Calculated properties

* TiSiO4 (space group I-4m2): PET-OMat-S (machine-learned potential) (remark: without LO-TO splitting) highest Γ-point phonon frequency 774 cm-1
* ZnO, (0001) in-plane biaxial strain of +1.2%: HSE06@PBE calculated E_g (direct) 2.589 eV [lab value: unstrained ZnO (P63mc): band gap 3.4 eV]
* LiNbO2 (space group #194), at 8 GPa: PBEsol volume per atom 9.0 Å³ per atom [lab value: LiNbO2 (P63/mmc) at ambient pressure: volume 9.66 Å³/atom (diffraction)]
* Ga2PSb (space group #166): PBEsol volume per atom 19.7 Å³ per atom